Be2SnGeP4 in I-4 was studied in hybrid DFT (HSE06) (remark: without LO-TO splitting), where its maximum zone-center phonon frequency (no LO-TO splitting) equals 610 cm⁻¹.
Within hybrid DFT (HSE06), pyrite-type SiN2 (uniaxial ε_[110] = +1.5%, ε⊥ = 0) is found to have a theoretical band gap of 6.55 eV.
Within DFT (r2SCAN), AgPbBi in C2/m, no. 12 (remark: doubtful: the cells may differ in a second way, such as a distortion that only some of them made, so their differences needn't come from the stated change) is found to have a D(E) averaged from about 0.2 eV below to about 0.2 eV above EF of 0.289 states/eV per atom.
Mg2GeSiSb4 in I-4, no. 82 was studied in PET-OMat-S (machine-learned potential) (remark: without LO-TO splitting), where its maximum zone-center phonon frequency (no LO-TO splitting) equals 318 cm⁻¹.
Cd4MgSeTe4 in R3m, no. 160 was studied in hybrid DFT (HSE06), where its theoretical density equals 5.239 g/cm3, its avg. NN distance rNN equals 2.774 Å, its lattice parameter a equals 4.569 Å, its lattice parameter c equals 55.92 Å and its mean bond length between the Mg site and its 4 nearest neighbours equals 2.794 Å.
Within DFT (PBEsol), MgZn2CdSTe3 in Pm, no. 6 is found to have a ΔEf of -0.57 eV/atom.
Within DFT (PBEsol), perovskite potassium magnesium fluoride is found to have a V/N of 12.7 Å³/atom. As measured, it has a volume of 12.70 Å³/atom (diffraction).
Within hybrid DFT (HSE06), Mg2Zn3SSe4 in R3m, no. 160 (+0.8% biaxial strain parallel to (10-10)) is found to have a lowest optical phonon frequency at Γ (imaginary shown as negative) of 37.39 cm⁻¹.
Within DFT (PBEsol), MgPb3Ga4O10 in P1, no. 1 is found to have a ΔEf of -1.67 eV/atom.
ZrGeSb in P4/nmm (+2% uniaxial strain along [001]) was studied in SevenNet-l3i5 (machine-learned potential), where its V/N equals 21.6 Å³/atom.
BaAg2SiS3Se in P1, no. 1 was studied in rev-vdW-DF2 (remark: doubtful: it includes the strain energy of another functional's geometry), where its ΔEf equals -0.96 eV/atom.
Be5Pt in F-43m, no. 216 ([001]–[110] shear strain: +1.12%) was studied in DFT (r2SCAN) (remark: doubtful: the gap is so narrow that the bands may be crossed or inverted), where its theoretical Eg (direct) equals 0.789 eV.
Within DFT (PBEsol), CsRbZn2P2 in P-3m1 (remark: doubtful) is found to have a static relative permittivity of 13.2.
In3AlP3Sb in Cm, no. 8 (in the unit cell of Ga3AlP3Sb) was studied in hybrid DFT (HSE06) (remark: without LO-TO splitting), where its maximum zone-center phonon frequency (no LO-TO splitting) equals 511 cm⁻¹.
Within DFT (PBEsol), Sc6AlGaSi4 in C2/m, no. 12 (under biaxial strain of +1.6% in the (001) plane, other dimensions fixed) (remark: without LO-TO splitting) is found to have a maximum zone-center phonon frequency (no LO-TO splitting) of 381 cm⁻¹.
Within vdW-DF2, ordered W0.6Mo0.4C in P-6m2, no. 187 is found to have a D(E) averaged from about 0.2 eV below to about 0.2 eV above EF of 0.199 states/eV per atom.
Within DFT (r2SCAN), SrCaO4 in C2 (+3% biaxial strain in the (001) plane, other dimensions held) is found to have a lowest optical phonon frequency at Γ (imaginary shown as negative) of 126.0 cm⁻¹.
Within PET-OMat-S (machine-learned potential), ScNiAs in F-43m, no. 216 is found to have a V/N of 16.5 Å³/atom.
SiCl3Br in Pmn21, no. 31 was studied in rVV10, where its lowest optical phonon frequency at Γ (imaginary shown as negative) equals 31.61 cm⁻¹.
Cd3BeS3Te in R3m, no. 160 was studied in TASK, where its conduction-band effective mass equals 0.25 m0.
Within rev-vdW-DF2, 2H-tungsten disulfide (under 4 GPa) is found to have a V/N of 16.9 Å³/atom. Experimentally, WS2 (P63/mmc) at ambient pressure has a volume of 17.68 Å³/atom (diffraction).
Within r2SCAN+rVV10, Ca2Rh3Ni in R-3m, no. 166 (uniaxial ε_[1-100] = +2%, ε⊥ = 0) is found to have a D(E) averaged from about 0.2 eV below to about 0.2 eV above EF of 0.820 states/eV per atom, a total energy per atom referenced to zero strain of 4.368 meV atom⁻¹ and a uniaxial stress (+ tensile, − compressive) of 4.104 GPa.
Within hybrid DFT (HSE06), Al2Ge2O7 in C2/m, no. 12 is found to have a theoretical band gap of 5.78 eV.
Within DFT (r2SCAN), hafnium germanate in Cmmm, no. 65 (under biaxial strain of +3% in the (001) plane, other dimensions fixed) is found to have an avg. NN distance rNN of 1.977 Å, a d_min(O–first shell) of 1.955 Å and a longest O–neighbour distance in the first coordination sphere of 2.163 Å.